DFT results

ordered Ga$_{0.5}$Al$_{0.5}$Sb (#26) by DFT (PBEsol) => lowest q = 0 optical phonon frequency ν$_{opt}$ (minus sign if imaginary) 39.65 1/cm
rutile-type ruthenium dioxide(001) surface, 7.8 Å film by DFT (PBEsol) => WF 4.50 eV; vs experiment: RuO2 (P42/mnm): work function = 5.1 eV
HfZrCN(11$\bar{2}$0) surface (#160), 4.9 Å film by DFT (PBEsol) => WF 3.44 eV
MgSnGeO$_{5}$ (#38) by rigid-ion Morse (force field) => K$_{0}$ 172 GPa
HfTaNbC$_{3}$ (#156), neutral Hf vacancy, 24-atom cell by rev-vdW-DF2 => DOS within ~0.4 eV of E$_{F}$ 0.279 states/eV per atom
LiMnS$_{2}$(11$\bar{2}$0) surface (#166), 5.3 Å film by MACE-MPA-0 (machine-learned potential) (remark: not the ground state) => surface energy γ 0.54 J/m^2
hexagonal gadolinium chloride by DFT (PBEsol) => formation enthalpy -2.36 eV per atom; vs experiment: formation enthalpy = -245.5 kcal/mol (298 K)
ordered PtS$_{0.5}$Se$_{1.5}$ (#156), Sb replacing Se (site 3 of 3), 3.7% Sb by PBE+D3(BJ) => a 3.733 Å, cell length c 9.553 Å, doped-site bond distance d$_{avg}$, averaged over the 3 nearest neighbours 2.630 Å, change in average atomic volume 0.541 %
MoWO6 (P4mm), V substituting for W, 1 in 4 by DFT (PBEsol) => a 5.273 Å, cell length c 3.986 Å, doped-site bond distance d$_{avg}$, averaged over the 5 nearest neighbours 1.821 Å, change in average atomic volume -0.612 %
zinc-blende GaP (F-43m) by PBEsol+D3 => polycrystalline P-wave velocity 5.984 km s⁻¹, transverse sound velocity v$_{t}$ of the polycrystalline aggregate 3.463 km s⁻¹, θ$_{D}$ from elastic constants 420.8 K; vs experiment: longitudinal speed of sound = 6.32 km/s (298 K), transverse speed of sound = 3.75 km/s, Debye temperature = 436 K (calorimetric, low-temperature limit)
CaF2-type cobalt disilicide(110) surface, 3.8 Å film by r2SCAN meta-GGA => surface energy γ 1.81 J/m^2
Mg2SnO4 (Pbam), (100) surface, 10.4 Å film by r2SCAN meta-GGA => surface energy γ 1.78 J/m^2
BaRhAgAs2 (I-4m2), (100) surface, 4.4 Å film by DFT (PBE) => surface energy γ 0.48 J/m^2
Td-tungsten ditelluride, two-dimensional structure, 2 layers by DFT-LDA => WF 4.59 eV; vs experiment: WTe2 (Pmn21): work function = 4.9 eV ((001) face, laser ARPES)
3R-tungsten disulfide (#160), two-dimensional structure, 4 layers by PBE+D3(BJ) => mean nearest-neighbour (NN) spacing 2.409 Å, height difference Δz between the highest and lowest atoms 21.34 Å, mean layer spacing 6.062 Å
NbMoS$_{3}$Se (#156), Cl replacing Se, 1 in 4 by DFT-LDA => DOS within ~0.4 eV of E$_{F}$ 0.285 states/eV per atom
α-molybdenum diboride(11$\bar{2}$0) surface, 13.6 Å film by rev-vdW-DF2 (remark: doubtful: it includes the strain energy of another functional's geometry) => surface energy γ 2.58 J/m^2
α′-Ag$_{3}$In, neutral O interstitial, 32-atom cell, In-rich by vdW-DF (remark: doubtful: it includes the strain energy of another functional's geometry) => formation enthalpy -0.47 eV
TaTiRu2 (P4/mmm), (110) surface, 6.6 Å film by DFT (PBE) => surface energy γ 2.30 J/m^2
GaAl4Sb5 (Imm2), (100) surface, 6.5 Å film by DFT (PBEsol) => mean nearest-neighbour (NN) spacing 2.662 Å, z$_{max}$ − z$_{min}$ of the slab's atomic positions 4.883 Å, shortest interatomic distance d$_{min}$ 2.639 Å
Rh$_{2}$CoNi$_{2}$Al$_{5}$ (#12) by PW91 => DOS within ~0.2 eV of E$_{F}$ 0.464 states/eV per atom
MnP-type PtGe (Pnma), (010) surface, 9.2 Å film by DFT (PBE) (remark: doubtful: it includes the strain energy of another functional's geometry) => surface energy γ 1.14 J/m^2
RuSeTe (Pmn21) by DFT (PBE) => V/N 20.9 A^3/atom
PbZnO2 (P21/m) by DFT (PBEsol) => formation enthalpy -1.15 eV per atom